Computed values

DFT (PBEsol) gives NaBiSe$_{2}$ (R$\bar{3}$m) a volume of 26.4 Å³/atom.
revPBE predicts that TiSi (Cmmm) has a volume of 14.9 Å³/atom.
DFT (PBEsol) gives Al6N3PAs2 (Cm) (-1.5% uniaxial strain along [001]) a volume of 15.2 Å³/atom.
DFT (PBE) predicts that Al$_{3}$PAs$_{2}$ (P3m1) has a volume of 22.6 Å³/atom.
GFN1-xTB (tight binding) gives B$_{2}$NP (R3m) a volume of 9.0 Å³/atom.
MACE-MPA-0 (machine-learned potential) gives MnFePtNi (Pmmm) (+1% biaxial strain in the (100) plane) (remark: not the ground state) a volume of 13.2 Å³/atom.
SevenNet-l3i5 (machine-learned potential) gives PbCdTe2 (P3m1) a volume of 42.0 Å³/atom.
PBE+D3(BJ) predicts that ordered Hf$_{0.5}$Zr$_{0.5}$GeO$_{4}$ (Pmm2) (8 GPa) has a volume of 10.2 Å³/atom.
As measured, BN (P63/mmc) has a volume of 9.04 Å³/atom (diffraction). DFT-LDA predicts that h-BN (P63/mmc) has a volume of 8.8 Å³/atom.
DFT (PBEsol) predicts that ordered In$_{0.25}$Ga$_{0.5}$Al$_{0.25}$P (P$\bar{4}$m2) has a volume of 21.4 Å³/atom.
DFT (PBEsol) gives ordered Zr$_{0.5}$Ti$_{0.5}$S$_{2}$ (P$\bar{4}$m2) (4 GPa) a volume of 18.1 Å³/atom.
PET-OMat-S (machine-learned potential) gives KC$_{8}$ (P6/mmm) a volume of 12.7 Å³/atom.
SevenNet-0 (machine-learned potential) gives IrCuAl2 (P63mc) a volume of 14.7 Å³/atom.
Experiment gives unstrained Y2GeO5 (C2/c) a volume of 14.09 Å³/atom (300 K, diffraction). DFT (PBEsol) gives Y$_{2}$GeO$_{5}$ (C2/c) (-2.4% (100) biaxial strain) a volume of 13.4 Å³/atom.
DFT (PBE) predicts that NaAgH$_{2}$S$_{2}$ (Pccm) has a volume of 20.6 Å³/atom.
MACE-MPA-0 (machine-learned potential) gives ordered SnS$_{0.5}$Se$_{0.5}$ (R$\bar{3}$m) a volume of 26.4 Å³/atom.